B3 aluminum antimonide, +2.4% biaxial strain in (111), no Poisson relaxation
functional: DFT-PBE
remark: doubtful
conduction-band effective mass: 0.06 mₑ
observed: unstrained AlSb (F-43m): electron mass 0.3 m_e (approximate)

PbGe7 in P3m1
functional: DFT-PBEsol
near-Fermi-level density of states (DOS, window half-width ≈ 0.2 eV): 0.146 states/eV per atom

monoclinic digallium triselenide, (100) biaxial strain, ε = -1%
functional: HSE06@PBE
calculated E_gap: 1.80 eV
observed: unstrained Ga2Se3 (β, Cc): band gap 2.04 eV (77 K, indirect, electroabsorption)

barium zirconium lead oxide (Ba₂ZrPbO₆) in P4/mmm, #123, +1.5% axial strain in the [001] direction
functional: DFT-PBEsol
calculated E_gap: 0.41 eV

ordered W₀.₇₅Mo₀.₂₅S₂ in Imm2, #44
functional: PBE+D3(BJ)
remark: doubtful
conduction-band effective mass: 0.55 mₑ

fluorite-type SrCl2 in Fm-3m
functional: DFT-PBE
εs: 8.6
observed: static permittivity 9.2 (at 3.75 MHz)

Ta2O5 in Cmmm, at 5 GPa
functional: DFT-PBE
volume: 13.8 Å³/atom
observed: Ta2O5 (Pmmm) at ambient pressure: volume 12.73 Å³/atom (diffraction)

SnGe₃Si₂N₈ in Pm, #6
functional: DFT-PBE
directionally averaged hole effective mass (harmonic mean): 1.560 mₑ

MgCd2ZnTe4 in P3m1
functional: DFT-PBEsol
calculated smallest direct gap: 0.864 eV

Na3ZrF8 in Cmcm
functional: DFT (LDA)
remark: doubtful: it includes the strain energy of another functional's geometry
ΔEf: -3.10 eV atom⁻¹

LiBS2 in R3m, at 4 GPa
functional: mBJ
directionally averaged hole effective mass (harmonic mean): 0.909 mₑ

intermetallic Ag₃Cu₃Al₂ in R3̄m, #166, (0001) biaxial strain, ε = -3.6%
functional: DFT-PBEsol
remark: doubtful: the k-mesh, or the interpolation on it, may be too coarse
near-Fermi-level density of states (DOS, window half-width ≈ 0.2 eV): 0.265 states/eV per atom

TiPt₂Se₃S₃, two-dimensional structure
functional: HSEsol
remark: doubtful: the step to a band edge, which was taken from another method's bands, may not hold here
calculated E_gap: 0.44 eV

ordered Si₀.₅Ge₀.₅ in P6̄m2, #187
functional: DFT-PBEsol
calculated E_gap: 0.26 eV
observed: Si0.5Ge0.5 (alloy, amorphous): optical gap 1.43 eV (film, hydrogenated a-Si,Ge:H, about 50 at.% Ge, magnetron sputtered, Tauc plot)

intermetallic Fe₂Co₃PtNi₆ in Pm, #6
functional: EAM (force field)
polycrystalline shear modulus in the Voigt-Reuss-Hill approximation: 65.76 GPa
isotropic Young's modulus in the Voigt–Reuss–Hill (VRH) scheme: 175.6 GPa
ν_VRH: 0.335
speed of sound (longitudinal, polycrystalline): 5.063 km/s
polycrystalline transverse sound velocity: 2.522 km/s
Debye temperature derived from elastic moduli: 376.7 K

half-Heusler ZrCoBi, (110) biaxial strain, ε = +3%
functional: DFT (LDA)
calculated smallest direct gap: 1.340 eV

HfN in P63/mmc, -1.6% uniaxial strain along [0001]
functional: DFT-PBEsol
near-Fermi-level density of states (DOS, window half-width ≈ 0.2 eV): 0.247 states/eV per atom

HgB₂TiO₆ in R3̄, #148, (0001) biaxial strain, ε = -1.5%
functional: DFT-PBEsol
out-of-plane strain ε⊥ for the (0001) orientation: 2.230 %

VSeTe in P-3m1, P-3m1 order with 25% unlike pairs
functional: DFT (LDA)
volume: 21.7 Å³/atom

h-boron nitride
functional: MS2
remark: doubtful
directionally averaged hole effective mass (harmonic mean): 0.970 mₑ

ordered As₂Se₁.₅S₁.₅, two-dimensional structure, +2% uniaxial strain along the shortest lattice vector, other dimensions fixed
functional: DFT-PBE
remark: doubtful
CBM depth below vacuum: 3.66 eV

Ca₂Mg₄AsBi₃ in Cm, #8, -1.2% axial strain in the [001] direction
functional: DFT-PBE
directionally averaged hole effective mass (harmonic mean): 0.152 mₑ
E_strain: 0.808 meV/atom
axial stress under uniaxial loading (tensile positive): -0.729 GPa

strontium lead zirconium oxide (SrPbZr₂O₆) in P4/mmm, #123, lattice fixed to that of SrPbTi₂O₆
functional: DFT-PBEsol
remark: doubtful
conduction-band effective mass: 0.86 mₑ

barium calcium niobium oxide (BaCaNb₂O₆) in P4/mmm, #123
functional: DFT-PBE
near-Fermi-level density of states (DOS, window half-width ≈ 0.2 eV): 0.241 states/eV per atom

ordered Ga₀.₅Al₀.₅Sb in Cm, #8, +3.6% axial strain in the [100] direction
functional: PET-OMAD-S (machine-learned potential)
volume: 29.4 Å³/atom

intermetallic TiCo₂Bi in Fm3̄m, #225
functional: DFT (LDA)
near-Fermi-level density of states (DOS, window half-width ≈ 0.2 eV): 1.361 states/eV per atom
average vF: 1.484 10⁵ m/s
spin polarization near EF: -39.50 %
max. atomic spin moment ms: 0.417 μ_B

RuCoSi4 in R-3m
functional: vdW-DF-cx
remark: doubtful: it includes the strain energy of another functional's geometry
ΔEf: -0.38 eV atom⁻¹

PtSSe, two-dimensional structure, biaxially strained in plane by +2%
functional: GFN1-xTB (tight binding)
E_strain: 6.848 meV/atom
avg. in-plane σ2D (tension > 0): 1.389 N/m

barium calcium titanium oxide (Ba₂CaTi₃O₉) in P4/mmm, #123
functional: SevenNet-0 (machine-learned potential)
ΔEf: -3.12 eV atom⁻¹

intermetallic AuIn₄ in Ccce, #68, (010) biaxial strain, ε = +1%
functional: vdW-DF2
volume: 31.8 Å³/atom

LuSmIn2 in Fm-3m
functional: MACE-MPA-0 (machine-learned potential)
remark: not the ground state
volume: 26.8 Å³/atom

disodium oxide (Na₂O) in Pn3̄m, #224, lattice fixed to that of Ag₂O
functional: PET-OMat-S (machine-learned potential)
remark: without LO-TO splitting
ω_max(Γ): 546 1/cm